Cl on the S site (next to 3 Mo) in TaMoS₂Se₂ [P3m1] (under -1.5% of biaxial strain in the (0001) plane, 1 in 8) was studied in MACE-MPA-0 (machine-learned potential) (remark: doubtful: it includes the strain energy of another functional's geometry), where its energy of substitution equals 0.76 eV.
Within r2SCAN, the neutral Cr vacancy (site 1 of 4) in ordered Cr₂S₁.₅Se₁.₅ [R3] (30-atom cell, from the pure elements) is found to have an energy of formation of 4.31 eV.
Within AM05, the ordered BaGe₀.₅Si₀.₅ (010) surface [Amm2] (10.0 Å film) is found to have a N(E) within ~0.2 eV of EF of 0.706 states/eV per atom.
Within HSEsol, a sheet of ScGe2SbSe5 [P3m1] (1 layer) (remark: doubtful) is found to have a conduction band minimum below the vacuum level of 4.19 eV.
Si₃C [P4̄m2] was studied in PBEsol, where its N(E) within ~0.4 eV of EF equals 0.150 states/eV per atom.
MoFeP [Pnma] was studied in PBEsol, where its volume equals 11.9 Å³/atom.
Within HSE06@PBE, the (11-20) surface of wurtzite GaP [P63mc] (11.6 Å film) is found to have a computed smallest valence-to-conduction band gap at the same k-point of 2.461 eV. As measured, GaP (P63mc) has a band gap of 2.19 eV (nanostructure, film, 10 K, photoluminescence excitation).
Within rev-vdW-DF2, an ultrathin sheet of 1T-platinum(IV) selenide [P3̄m1] (2 layers) is found to have a conduction band minimum below the vacuum level of 4.71 eV.
Within rSCAN, Cl on the Se site in manganese monoselenide [R3̄m] (1 in 14) is found to have a computed largest gap near EF of 1.412 eV and a computed energy gap between occupied and unoccupied states of 0.000 eV. Experimentally, undoped MnSe (NaCl type, Fm-3m) has a band gap of 2.5 eV.
The (11-20) surface of LiZnSb [P63mc] (4.3 Å film) was studied in PBEsol, where its conduction band minimum below the vacuum level equals 3.34 eV.
Within PBEsol, the (010) surface of HfSiO4 [Cmmm] (9.8 Å film) is found to have an E_surf of 1.50 J/m^2.
Al₃N₂As [Cm] was studied in PBE, where its unit cell dimension a equals 5.841 Å, its cell parameter along the b axis equals 10.35 Å and its c-axis lattice parameter equals 3.303 Å.